{"formula": "wurtzite AlSb", "sg": "P63mc", "case": "-1.5% uniaxial strain along [0001]", "experimental value": "unstrained AlSb (phase not stated): smallest direct gap 2.3 eV (0 K, at zone centre)", "xc": "DFT (LDA)", "calculated minimum direct energy gap [eV]": 0.796}
{"formula": "Pb₄CdSe₃Te₂", "sg": "Cm, #8", "xc": "DFT-HSE06", "calculated minimum direct energy gap [eV]": 1.112}
{"formula": "Sn₃S₄Se₂", "sg": "P3m1, #156", "case": "biaxially strained by +2.4% in the (0001) plane", "xc": "LAK", "calculated minimum direct energy gap [eV]": 1.516}
{"formula": "Ba₂MgF₆", "sg": "P-3m1, #164", "xc": "HSE06@PBE", "calculated minimum direct energy gap [eV]": 7.624}
{"formula": "zirconium(IV) nitride", "sg": "I-43d, #220", "experimental value": "Zr3N4 (cubic Th3P4 type, I-43d): band gap 1.6 eV (direct; spectroscopy combined with theory, soft X-ray spectroscopy)", "xc": "DFT-PBE", "calculated minimum direct energy gap [eV]": 1.627}
{"formula": "ordered Sn₀.₅Si₀.₂₅Ge₀.₂₅O₂", "sg": "Pm, #6", "xc": "GW (G₀W₀@PBE)", "calculated minimum direct energy gap [eV]": 2.849}
{"formula": "NaBiZr₂O₆", "sg": "R3, #146", "xc": "HSE06@PBE", "calculated minimum direct energy gap [eV]": 4.520}
{"formula": "TiSiO4", "sg": "P2", "case": "-3.6% uniaxial strain along [010], other dimensions held", "xc": "DFT-HSE06", "calculated minimum direct energy gap [eV]": 5.388}
{"formula": "β-GaS", "sg": "P63/mmc", "experimental value": "smallest direct gap 2.92 eV (modulated reflectance at room temperature)", "xc": "HSE06@PBE", "calculated minimum direct energy gap [eV]": 2.558}
{"formula": "MgCdZn2S4", "sg": "P3m1", "case": "-0.75% uniaxial strain along [11-20]", "xc": "PBE0@PBE", "calculated minimum direct energy gap [eV]": 3.302}
{"formula": "CaCdMo₂O₈", "sg": "I-4, #82", "case": "biaxially strained by +1% in the (100) plane", "xc": "DFT-PBEsol", "calculated minimum direct energy gap [eV]": 2.671}
{"formula": "cristobalite-type boron phosphate", "sg": "I-4, #82", "case": "biaxially strained by +0.8% in the (001) plane", "xc": "HSE06@PBE", "calculated minimum direct energy gap [eV]": 9.547}
{"formula": "bismuth oxytelluride", "sg": "R3m, #160", "xc": "HSE06@PBE", "calculated minimum direct energy gap [eV]": 0.708}
{"formula": "LaSc₂F₉", "sg": "Cmmm, #65", "xc": "HSE03", "calculated minimum direct energy gap [eV]": 8.394}
{"formula": "α-cristobalite GeO2", "sg": "P41212", "experimental value": "GeO2 (rutile, P42/mnm): band gap 4.6 eV", "xc": "DFT-PBEsol", "calculated minimum direct energy gap [eV]": 3.389}
{"formula": "CsY₂CAs", "sg": "P4mm, #99", "xc": "HSE06@PBE", "calculated minimum direct energy gap [eV]": 1.272}
{"formula": "PbHgI₄", "sg": "R-3m, #166", "xc": "DFT-HSE06", "calculated minimum direct energy gap [eV]": 2.339}
{"formula": "ordered In₀.₅Al₀.₅N", "sg": "P3m1, #156", "case": "under biaxial strain of +1.5% in the (0001) plane, other dimensions fixed", "experimental value": "In0.5Al0.5N (alloy, wurtzite, P63mc): optical gap 2.56 eV (film, sputtered on sapphire, degenerate n-type 10^20-10^21 cm-3, Burstein-Moss shifted)", "xc": "HSE06@PBE", "calculated minimum direct energy gap [eV]": 2.101}
{"formula": "CaMgS₂", "sg": "R-3m, #166", "case": "fixed SrMgS₂ cell", "xc": "HSE06@PBE", "calculated minimum direct energy gap [eV]": 4.239}
{"formula": "Hf3ZrO8", "sg": "P-4m2", "case": "+2% biaxial strain in the (100) plane, other dimensions held", "xc": "HSE06@PBE", "calculated minimum direct energy gap [eV]": 6.358}
{"formula": "zinc blende gallium antimonide", "experimental value": "band gap 0.72 eV (cubic, 300 K)", "xc": "DFT-r2SCAN", "calculated minimum direct energy gap [eV]": 0.414}
{"formula": "spinel Y₂CdS₄", "sg": "Fd-3m, #227", "case": "under 1 GPa", "xc": "r²SCAN+D3(BJ)-ATM", "calculated minimum direct energy gap [eV]": 1.554}
{"formula": "LiRuN", "sg": "P6₃mc, #186", "case": "under biaxial strain of +2.4% in the (0001) plane, other dimensions fixed", "xc": "PBE0", "calculated minimum direct energy gap [eV]": 2.034}
{"formula": "spinel magnesium gallate", "case": "biaxially strained by +3% in the (001) plane", "xc": "PBE0@PBE", "calculated minimum direct energy gap [eV]": 5.728}
{"formula": "Au2S", "sg": "Pn-3m", "xc": "PBE0@PBE", "calculated minimum direct energy gap [eV]": 3.555}
{"formula": "ordered SnBr₀.₅I₁.₅", "sg": "P3m1, #156", "xc": "HSE06@PBE", "calculated minimum direct energy gap [eV]": 2.277}
{"formula": "MgZnO2", "sg": "Pmn21", "experimental value": "MgZnO2 (alloy, P63mc): band gap 4.5 eV (film)", "xc": "HSE06@PBE", "calculated minimum direct energy gap [eV]": 3.530}
{"formula": "CuGaAsCl", "sg": "I212121", "case": "-2.4% biaxial strain in the (100) plane, other dimensions held", "xc": "DFT-PBE", "calculated minimum direct energy gap [eV]": 0.452}
{"formula": "manganese chromite", "sg": "I4₁md, #109", "case": "under biaxial strain of +3% in the (100) plane, other dimensions fixed", "experimental value": "unstrained MnCr2O4 (Fd-3m): band gap 2.5 eV (single crystal, 10 K, optical conductivity onset from reflectivity)", "xc": "HSEsol", "calculated minimum direct energy gap [eV]": 3.851, "maximum atom-resolved spin moment [Bohr magnetons]": 4.497}
{"formula": "PbSrTi₂O₆", "sg": "P4mm, #99", "case": "-3% strain applied along the [110] axis", "xc": "DFT-PBEsol", "calculated minimum direct energy gap [eV]": 2.304}
{"formula": "cubic perovskite BTO", "case": "-1.6% strain applied along the [110] axis", "experimental value": "unstrained BaTiO3 (Pm-3m): band gap 3.41 eV (thermal gap from high-temperature equilibrium conductivity (above 600 C), conductivity minimum vs PO2)", "xc": "DFT-PBE", "calculated minimum direct energy gap [eV]": 1.806}
{"formula": "ordered GaSe₀.₇₅S₀.₂₅", "case": "two-dimensional (2D) nanosheet", "xc": "HSE06@PBE", "calculated minimum direct energy gap [eV]": 2.977}